First-principles data

| compound | symmetry | system | functional | remark | calculated band gap [eV] | measured |
|---|---|---|---|---|---|---|
| Sc₆O₃N₂ | C2/m | - | hybrid DFT (HSE06) | - | 0.00 | - |
| RuH | Fm-3m | - | hybrid DFT (HSE06) | - | 0.00 | - |
| CdHg2Zn2Te5 | R3m | (010) surface, 6.7 Å film | DFT (PBEsol) | - | 1.21 | - |
| Zr₂Si₂TeS | P4mm | - | optB88-vdW | - | 0.00 | - |
| Sr₅O₄ | I4/m | (101) facet, 8.8 Å film | DFT (r2SCAN) | - | 0.00 | - |
| YAu₈Al₂ | C2/m | - | hybrid DFT (HSE06) | - | 0.00 | - |
| Ca₆IrAg₅ | Cmmm | (100) facet, 7.6 Å film | HSEsol | - | 0.00 | - |
| TiVO₄ | I4₁md | (100) facet, 9.7 Å film | DFT (r2SCAN) | - | 0.00 | - |
| U3O8 | P-62m | (10-10) surface, 11.7 Å film | DFT (PBEsol) | doubtful | 0.00 | U3O8 (Amm2): band gap 1.89 eV (film, UV-vis spectroscopy) |
| ordered Mg₀.₅Hg₀.₅Te | I-42d | (110) facet, 11.4 Å film | r2SCAN+D3(BJ) | - | 1.76 | - |
| Rb₂CdF₄ | I4/mmm | (001) facet, 20.7 Å film | sX-LDA | - | 6.02 | - |
| YZrCu2Ga2 | P-6m2 | (11-20) surface, 6.4 Å film | DFT (PBEsol) | - | 0.00 | - |